| formula | space group | system | functional | remark | result | experimental value |
|---|---|---|---|---|---|---|
| HfVO4 | No. 12 | - | mBEEF | doubtful | directional harmonic mean hole mass ⟨1/m_h*⟩⁻¹ 4.066 m0 | - |
| Sc2NiGa2 | No. 38 | - | PBEsol+DMFT | - | largest lasting magnetic moment of any d shell in the paramagnetic regime 0.041 Bohr magnetons; largest instantaneous d-shell magnetic moment 1.014 Bohr magnetons; mass enhancement m*/m 1.059 | - |
| Hg4MgSe4Te | No. 44 | - | PET-OMat-S+D3(BJ) (machine-learned potential) | - | mean atomic volume 30.0 A^3/atom | - |
| ordered Nb3In0.25Al0.75 | No. 47 | -0.75% uniaxial strain along [010] | SevenNet-l3i5 (machine-learned potential) | - | mean atomic volume 18.0 A^3/atom | - |
| C16H22O8 | No. 2 | at 2 GPa | r²SCAN+D3(BJ) | - | mean atomic volume 8.1 A^3/atom | C16H22O8 (P-1) at ambient pressure: volume 9.77 Å³/atom (293 K, diffraction) |
| LaNiO2 | No. 123 | at 15 GPa | HSEsol | - | net spin moment 0.24 μB/atom | - |
| SrPdPb3 | No. 107 | on the lattice of SrPdSn3 | PET-OMat-S (machine-learned potential) | - | Voigt–Reuss–Hill shear modulus 6.06 GPa; Young's modulus E in the Hill approximation 17.69 GPa; elastic tensor component C11 80.42 GPa; elastic tensor component C12 67.27 GPa; elastic tensor component C13 72.24 GPa; elastic tensor component C33 89.85 GPa | - |
| C2H9N4O4P | No. 9 | - | HSE06+D3 | doubtful | electron effective mass m* 3.01 m0 | - |
| MnPd2Pt9 | No. 123 | - | LDA (VWN) | - | mean density of states in a window of roughly ±0.4 eV centred on E_F 1.309 states/eV per atom; spin polarisation in the vicinity of the Fermi level 12.03 %; max. atomic spin moment m_s 3.652 Bohr magnetons | - |
| Zr5Sb4 | P63/mcm | - | rVV10 | - | mean density of states in a window of roughly ±0.4 eV centred on E_F 0.607 states/eV per atom | - |
| C17H22B10 | P-1 | at 1.5 GPa | rVV10 | - | lowest zone-centre optic mode frequency (negative when imaginary) 55.74 cm⁻¹ | - |
| La2CoO4 | Cmce | spins alternating (001) planes | PBEsol | - | net spin moment 0.00 μB/atom | - |
| ScIr2Ga4 | No. 166 | - | PBEsol | - | elastic tensor component C33 248.2 GPa; elastic tensor component C44 33.32 GPa; Poisson's ratio (Voigt–Reuss–Hill average) 0.373; longitudinal sound velocity v_l (polycrystalline) 4.463 km/s; polycrystalline shear wave velocity 2.009 km/s; elastic Debye temperature θ_D 268.6 K | - |
| double perovskite LiLa2TaO6 | - | at 6 GPa | revPBE0 | - | mean atomic volume 12.5 A^3/atom | - |
| Ti2Ag3 | No. 139 | at 5 GPa | PET-OMat-S (machine-learned potential) | - | mean atomic volume 16.8 A^3/atom | - |
| Ti8MoWIr6 | No. 139 | - | r²SCAN | - | volumetric mass density 12.45 g cm⁻³; average distance from each atom to its closest neighbor 2.673 angstrom; a 4.441 angstrom; c lattice constant 24.55 angstrom; average nearest-neighbor distance at the 14-coordinate Ir site 2.877 angstrom | - |
| rhombohedral double perovskite Ba2BiSbO6 | - | -0.5% biaxial strain in the (0001) plane | r²SCAN | - | median optical transition energy E_med 7.666 eV; E(ε) − E(0) 0.650 meV per atom; mean in-plane stress (negative in compression) -1.133 GPa | - |
| CdPbAs2 | Ama2 | - | GAM | - | mean atomic volume 33.2 A^3/atom | - |
| InGa4AlN6 | No. 143 | -0.5% uniaxial strain along [0001] | PET-OMAD-S (machine-learned potential) | - | E(ε) − E(0) 0.269 meV per atom; uniaxial stress σ (positive in tension) -1.466 GPa | - |
| Mg2CrN3 | No. 15 | - | PBEsol | - | lowest zone-centre optic mode frequency (negative when imaginary) -130.1 cm⁻¹ | - |
| HfSc2PdCu2Zn3 | No. 38 | -1.5% biaxial strain in the (001) plane | PBEsol | - | mean atomic volume 15.7 A^3/atom | - |
| Sc4RhCo2Mg | No. 166 | - | HSE06 | doubtful: a missing or small moment may come from starting with too little spin, or none | mean density of states in a window of roughly ±0.2 eV centred on E_F 0.296 states/eV per atom | - |
| CoV3Ge2 | P3m1 | - | r²SCAN | doubtful | mean density of states in a window of roughly ±0.4 eV centred on E_F 0.671 states/eV per atom; spin polarisation in the vicinity of the Fermi level 2.96 %; max. atomic spin moment m_s 1.433 Bohr magnetons | - |
| SrCl2 | No. 194 | - | HSE06+D3 | - | calculated lowest direct bandgap 5.040 eV | SrCl2 (Fm-3m): band gap 7.5 eV (Cl K and L2) |
| Sr2Pt3LiBi4 | No. 115 | - | mBEEF | doubtful: it includes the strain energy of another functional's geometry | heat of formation -0.71 eV per atom | - |
| C9H5N | No. 2 | at 2 GPa | PET-OMat-S+D3(BJ) (machine-learned potential) | - | mean atomic volume 9.6 A^3/atom | C9H5N (P-1) at ambient pressure: volume 11.57 Å³/atom (173 K, diffraction) |
| MgAlNO | No. 26 | - | TASK | - | calculated lowest direct bandgap 5.167 eV | - |
| Ti3WC2N2 | R-3m | - | r²SCAN | - | mean density of states in a window of roughly ±0.2 eV centred on E_F 0.388 states/eV per atom | - |
| FrAg3S2 | P-3m1 | - | HSE06 | - | electron effective mass m* 0.57 m0 | - |
| CH4N2Te | No. 14 | - | r²SCAN+D3(BJ) | - | heat of formation -0.10 eV per atom | - |
| FeCo2Al3 | No. 139 | - | PET-OMat-S (machine-learned potential) | - | elastic tensor component C44 139.4 GPa; Poisson's ratio (Voigt–Reuss–Hill average) 0.226; longitudinal sound velocity v_l (polycrystalline) 7.395 km/s; polycrystalline shear wave velocity 4.402 km/s; elastic Debye temperature θ_D 640.3 K | - |
| LaPtPb2Si | No. 107 | -2.4% uniaxial strain along [110] | r²SCAN | - | strain averaged over the two transverse directions 0.817 % | - |